Calculated properties

* In₂Se (P-3m1): PET-OMAD-S (machine-learned potential) lowest ω_opt(Γ) (< 0 if imaginary) 82.07 cm-1
* Mg₄Cs₂Se₃S (Amm2): r2SCAN meta-GGA density of states within about 0.2 eV of the Fermi energy 0.255 states/eV per atom
* SrO (P6₃/mmc), lattice parameters set to BaO values: rigid-ion Morse (force field) (remark: without LO-TO splitting) highest optical phonon frequency at Γ 298 cm-1 [experiment: unstrained SrO (Fm-3m): highest zone-centre phonon 224.2 cm⁻¹ (TO mode)]
* Hf2MoIn (P4/mmm), at 4 GPa: SCAN density of states within about 0.2 eV of the Fermi energy 0.489 states/eV per atom, average Fermi velocity 4.593 10⁵ m/s
* ZrHf₂S₃Se₃ (P3m1): rVV10 (remark: doubtful: the gap is so narrow that the bands may be inverted) electron effective mass m* 0.59 m₀
* PbCaLi₂Br₆ (R3): DFT-LDA electron effective mass m* 0.92 m₀
* LuTaS4 (C2/c), +0.5% uniaxial strain along [001]: HSE12+SOC atomic volume 21.0 Å^3/atom
* Ti₃TaSb₂P₂ (P3m1): PET-OMat-S (machine-learned potential) formation energy from the elements -0.76 eV atom⁻¹